monoclinic Be2GaGe2N5 (space group P2_1) | DFT (r2SCAN) | incompressibility: 206 GPa
cubic SbTc (space group P2_13) | DFT (r2SCAN) | incompressibility: 136 GPa
tetragonal Cu8Sn (space group I4/mmm) | DFT (r2SCAN) | incompressibility: 145 GPa
hexagonal NiSi (space group P6/mmm) | DFT (r2SCAN) | incompressibility: 182 GPa [expt.: NiSi (Pnma): bulk modulus 165 GPa (powder, 300 K, synchrotron X-ray diffraction in a diamond anvil cell)]
trigonal Co2O6Te (space group P321) | r²SCAN+U | incompressibility: 185 GPa
monoclinic Cr2F7Sn (space group P2) | DFT (r2SCAN) | incompressibility: 31 GPa
MoSbAs22Te12Se24 (space group Pm) | r²SCAN+rVV10 | incompressibility: 27 GPa
AlMo(PO4)3 (space group R-3) | DFT (r2SCAN) | incompressibility: 68 GPa
Li2MgSnSe4 (space group I-42m) | r²SCAN+rVV10 | incompressibility: 37 GPa
monoclinic Cd30S16Se16Sn (space group Cm) | r²SCAN+rVV10 | incompressibility: 52 GPa
orthorhombic S8Sc2Th5 (space group Immm) | DFT (r2SCAN) | incompressibility: 102 GPa
DyCo2Ga (space group Pmma) | DFT (r2SCAN) | incompressibility: 100 GPa
cubic Fe2HgO4 (space group Fd-3m) | r²SCAN+rVV10 | incompressibility: 169 GPa
InS2Tl-III | r²SCAN+rVV10 | incompressibility: 57 GPa
Ge3I4Br2 (space group Fdd2) | r²SCAN+rVV10 | incompressibility: 13 GPa
cubic La4MgNi (space group F-43m) | DFT (PBEsol) | incompressibility: 42 GPa